{"formula": "(Ca, Hf) co-substituted perovskite BaTiO₃ (1 Ca on Ba sites and 1 Hf on Ti sites per 8 formula units)", "case": "one stress-free SQS supercell, R3m symmetry, a_pc ≤ b_pc ≤ c_pc", "xc": "DFT (PBEsol)", "remark": "not checked against measurements", "unit-cell edge length a [Å]": 4.001, "unit-cell edge length b [Å]": 4.001, "lattice parameter c [Å]": 4.001, "V_f.u. [Å³]": 64.03, "average inter-octahedral bond angle at the shared anions [degrees]": 172.4, "greatest deviation of any interaxial angle from 90° [degrees]": 0.2}
{"formula": "wurtzite ZnO with Cd on 25% of the cation sites", "case": "(0001) film at -3% biaxial strain, one quasi-random Zn36Cd12O48 cell", "xc": "r2SCAN+rVV10", "remark": "not checked against measurements", "unit-cell edge length a [Å]": 3.220, "lattice constant c [Å]": 5.486}
{"formula": "Be+Ge co-substituted GaN in the zinc blende structure (cation site fractions: Be 25%, Ge 25%)", "case": "zero pressure, one Ga₂₄Be₁₂Ge₁₂N₄₈ SQS", "xc": "DFT (r2SCAN)", "remark": "not checked against measurements", "unit-cell edge length a [Å]": 4.359}
{"formula": "(Li, Sc) co-doped layered hexagonal ZnO with 8.33% Li and 8.33% Sc on the cation sites, layers held flat", "case": "zero pressure, one Zn₄₀Li₄Sc₄O₄₈ SQS", "xc": "r2SCAN+rVV10", "remark": "not checked against measurements", "unit-cell edge length a [Å]": 3.423, "lattice constant c [Å]": 4.444}
{"formula": "layered hexagonal (held flat) BeO with Zn on 8.33% of the cation sites", "case": "stress-free, one quasi-random Be44Zn4O48 cell", "xc": "DFT (r2SCAN)", "remark": "not checked against measurements", "unit-cell edge length a [Å]": 2.733, "lattice constant c [Å]": 5.328}
{"formula": "polar Pca2₁ Hf₀.₂₅Zr₀.₇₅O₂ containing La on 12.5% of cation sites together with compensating O-site vacancies on 3.12% of O sites", "case": "zero pressure, one Zr₂₁Hf₇La₄O₆₂ SQS", "xc": "hybrid DFT (HSE06)", "remark": "not checked against measurements; the polar phase is strongly distorted", "unit-cell edge length a [Å]": 5.277, "cell parameter b [Å]": 5.129, "lattice constant c [Å]": 5.187}
{"formula": "(K,Ta)-substituted perovskite BaTiO₃ with 2 K_Ba and 2 Ta_Ti in a 8-f.u. cell", "case": "one fully relaxed SQS supercell, Cm symmetry, a_pc ≤ b_pc ≤ c_pc", "xc": "DFT (PBEsol)", "remark": "not checked against measurements", "unit-cell edge length a [Å]": 3.987, "unit-cell edge length b [Å]": 3.987, "lattice parameter c [Å]": 4.020, "V_f.u. [Å³]": 63.92, "average inter-octahedral bond angle at the shared anions [degrees]": 173.3, "greatest deviation of any interaxial angle from 90° [degrees]": 0.1}
{"formula": "rutile TiO2 with 4 P for Ti and 1 Ti vacancy in 16 formula units", "case": "lowest arrangement found, stress-free, space group P1, the ideal rutile cell's axes a ≤ b", "xc": "r2SCAN+rVV10", "remark": "not checked against measurements; the rutile cell can't hold a distortion that may lower it", "unit-cell edge length a [Å]": 4.680, "unit-cell edge length b [Å]": 4.908, "lattice parameter c [Å]": 2.886, "V_f.u. [Å³]": 32.95, "greatest deviation of any interaxial angle from 90° [degrees]": 5.6}
{"formula": "Ag₃Sn", "sg": "Pmmn, No. 59", "case": "orthorhombic D0a, axes chosen so that b < c < a", "experiment": "a = 4.78, b = 5.968, c = 5.184 Å (diffraction, on the paper's own axes)", "xc": "DFT (PBEsol)", "lattice parameter along the a axis [Å]": 5.950, "cell parameter along the b axis [Å]": 4.762, "lattice parameter c [Å]": 5.133}
{"formula": "WC", "sg": "P6̄m2, No. 187", "case": "WC structure, under 8 GPa hydrostatic compression", "experiment": "WC (hP2, P-6m2) at ambient pressure: a = 2.91 Å", "xc": "DFT (r2SCAN)", "lattice parameter along the a axis [Å]": 2.892, "lattice parameter c [Å]": 2.821}
{"formula": "HfS₂", "sg": "P3̄m1, No. 164", "case": "1T stacking", "xc": "rev-vdW-DF2", "lattice parameter along the a axis [Å]": 3.619, "lattice parameter c [Å]": 5.846}
{"formula": "(Be, Ge) co-doped layered hexagonal AlN with 16.7% Be and 16.7% Ge on the cation sites, layers held flat", "case": "zero pressure, one Al₃₂Be₈Ge₈N₄₈ SQS", "xc": "r2SCAN+rVV10", "remark": "not checked against measurements", "unit-cell edge length a [Å]": 3.215, "lattice constant c [Å]": 4.290}
{"formula": "ZnS with 8.33% cation-site Cd doping in the layered-hexagonal (h-BN-type) phase, layers held planar", "case": "zero pressure, one Zn₄₄Cd₄S₄₈ SQS", "xc": "r2SCAN+rVV10", "remark": "not checked against measurements", "unit-cell edge length a [Å]": 3.971, "lattice constant c [Å]": 5.823}
{"formula": "layered hexagonal (held flat) AlN with Ca on 16.7% of the cation sites and Zr on 16.7% of the cation sites", "case": "clamped to the wurtzite phase's (0001) plane at +3% biaxial strain, one quasi-random Al32Ca8Zr8N48 cell", "xc": "DFT-LDA", "remark": "not checked against measurements", "unit-cell edge length a [Å]": 3.384, "lattice constant c [Å]": 4.447}
{"formula": "rock-salt CaO with 4 Ba for Ca in 16 formula units", "case": "one quasi-random cell, stress-free, space group P1, pseudocubic axes a ≤ b ≤ c", "xc": "r2SCAN+rVV10", "remark": "not checked against measurements", "unit-cell edge length a [Å]": 4.953, "unit-cell edge length b [Å]": 4.987, "lattice parameter c [Å]": 5.026, "V_f.u. [Å³]": 31.03, "greatest deviation of any interaxial angle from 90° [degrees]": 0.8}
{"formula": "anatase-type TiO₂–HfO₂ superlattice with (001) stacking", "case": "repeat unit of 2 then 1 cation planes, zero applied stress, space group C2/c, ideal anatase parent-cell axes, a ≤ b", "xc": "DFT-LDA", "remark": "not checked against measurements", "unit-cell edge length a [Å]": 3.826, "unit-cell edge length b [Å]": 3.826, "lattice parameter c [Å]": 9.785, "V_f.u. [Å³]": 35.80, "greatest deviation of any interaxial angle from 90° [degrees]": 0.2}
{"formula": "(Be, Ge) co-doped layered hexagonal GaN with 12.5% Be and 12.5% Ge on the cation sites, layers held flat", "case": "zero pressure, one Ga₃₆Be₆Ge₆N₄₈ SQS", "xc": "DFT (PBEsol)", "remark": "not checked against measurements", "unit-cell edge length a [Å]": 3.236, "lattice constant c [Å]": 4.770}
{"formula": "Ruddlesden-Popper Sr₅Ti₄O₁₃ with 2 Sr replaced by K and 2 Ti replaced by Ta per 2 formula units", "case": "lowest-energy arrangement found, stress-free, space group C2, axes of the ideal Ruddlesden-Popper cell with a ≤ b", "xc": "DFT (PBEsol)", "remark": "not checked against measurements", "unit-cell edge length a [Å]": 3.898, "unit-cell edge length b [Å]": 3.898, "lattice parameter c [Å]": 36.563, "V_f.u. [Å³]": 277.74, "average inter-octahedral bond angle at the shared anions [degrees]": 170.2}
{"formula": "calcium and hafnium co-doped Al₀.₆₇Sc₀.₃₃N, rocksalt phase, at 8.33% and 8.33% of the cation sites, respectively", "case": "zero pressure, one Al₂₄Sc₁₆Hf₄Ca₄N₄₈ SQS", "xc": "DFT (r2SCAN)", "remark": "not checked against measurements", "unit-cell edge length a [Å]": 4.346}
{"formula": "orthorhombic Pca2_1 ZrO₂:Sr (3.12% of cation sites) with compensating vacancies on 1.56% and additional uncompensated vacancies on 3.12% of the O sites", "case": "zero pressure, one Zr₃₁SrO₆₁ SQS", "xc": "DFT (PBEsol)", "remark": "not checked against measurements", "unit-cell edge length a [Å]": 5.263, "cell parameter b [Å]": 5.053, "lattice constant c [Å]": 5.080}
{"formula": "(Mg, Hf) co-doped layered hexagonal GaN with 16.7% Mg and 16.7% Hf on the cation sites, layers held flat", "case": "film constrained in plane to the (0001) net of the wurtzite phase, equibiaxial strain 0%, alloy modeled by one Ga₃₂Mg₈Hf₈N₄₈ SQS", "xc": "DFT (PBEsol)", "remark": "not checked against measurements", "unit-cell edge length a [Å]": 3.282, "lattice constant c [Å]": 4.883}
{"formula": "zinc and silicon co-doped Al₀.₆₇Sc₀.₃₃N, rocksalt phase, at 2.08% and 2.08% of the cation sites, respectively", "case": "zero pressure, one Al₃₀Sc₁₆SiZnN₄₈ SQS", "xc": "DFT (r2SCAN)", "remark": "not checked against measurements", "unit-cell edge length a [Å]": 4.221}
{"formula": "perovskite SrZrO₃ supercell of 8 formula units with 1 Zr replaced by Zn and another 2 by Nb", "case": "most stable configuration found, fully relaxed, P1̄ symmetry, pseudocubic a ≤ b ≤ c", "xc": "r2SCAN+rVV10", "remark": "not checked against measurements", "unit-cell edge length a [Å]": 4.054, "unit-cell edge length b [Å]": 4.063, "lattice parameter c [Å]": 4.069, "V_f.u. [Å³]": 67.02, "average inter-octahedral bond angle at the shared anions [degrees]": 158.0, "greatest deviation of any interaxial angle from 90° [degrees]": 0.2}
{"formula": "Ga-Gd co-doped wurtzite AlN with 4.17% Ga and 4.17% Gd on the cation sites", "case": "zero pressure, one Al₄₄Ga₂Gd₂N₄₈ SQS", "xc": "r2SCAN+rVV10", "remark": "not checked against measurements", "unit-cell edge length a [Å]": 3.138, "lattice constant c [Å]": 5.019}